{"formula": "MoTi7Ca32N32", "sg": "P1, #1", "xc": "GGA-PBEsol", "remark": "the magnetic order is undecided", "magnetic moment [μ_B/atom]": 0.0}
{"formula": "Sb2Se2S", "sg": "R3m, #160", "xc": "HSE", "calculated Eg^dir [eV]": 0.55, "bandgap calculated with spin–orbit coupling (SOC) [eV]": 0.40, "experimental value": "Sb2Se2S (alloy, Pnma): band gap = 1.25 eV (nanostructure, optical absorption)"}
{"formula": "Y2TeSe2", "sg": "Immm, #71", "case": "(011)-oriented surface", "xc": "r2SCAN+rVV10", "surface energy [J m⁻²]": 0.5}
{"formula": "Bi8PtPd8Y7", "sg": "R3m, #160", "xc": "r²SCAN", "density ρ [g/cc]": 9.29, "energy relative to the most stable decomposition products [meV per atom]": 92, "E_coh [eV per atom]": 4.44, "total density of states (TDOS) at EF [per eV per atom]": 0.26}
{"formula": "TaTiN", "sg": "Cmmm, #65", "case": "(130)-oriented surface", "xc": "r²SCAN", "E_vac − EF [eV]": 4.2}
{"formula": "Pb3O2I2", "sg": "Pnma, #62", "xc": "r²SCAN", "formation energy from the elements [eV per atom]": -1.1}
{"formula": "La2HfO5", "sg": "Pnma", "case": "(210) surface", "xc": "r²SCAN", "surface energy [J m⁻²]": 0.8}
{"formula": "GeI2F2", "sg": "C2/c, #15", "xc": "r2SCAN+rVV10", "bulk modulus K [GPa]": 10}
{"formula": "Nb3Pb5O12F", "sg": "P63/m, #176", "xc": "HSE", "calculated Eg^dir [eV]": 4.70}
{"formula": "Pb15KSe16", "sg": "Im-3m, #229", "xc": "r2SCAN+rVV10", "volume [Å³ per atom]": 29}
{"formula": "nickel(II) tungstate", "sg": "P2/c, #13", "xc": "r2SCANh", "calculated Eg^dir [eV]": 3.68, "bandgap calculated with spin–orbit coupling (SOC) [eV]": 3.55, "density ρ [g/cc]": 8.02, "energy relative to the most stable decomposition products [meV per atom]": -66, "experimental value": "band gap = 3.0 eV (monoclinic wolframite, powder, 300 K, optical absorption); NiWO4 (P2/c): smallest direct gap = 3.0 eV (nanostructure, UV-Vis-NIR absorbance)"}
{"formula": "Al2TeS2", "sg": "I41md, #109", "xc": "an optimally tuned hybrid (PBE-based)", "optimally tuned short-range exact-exchange fraction [%]": 40.0, "Wannier function spread (tuning orbital) [Å²]": 2.94}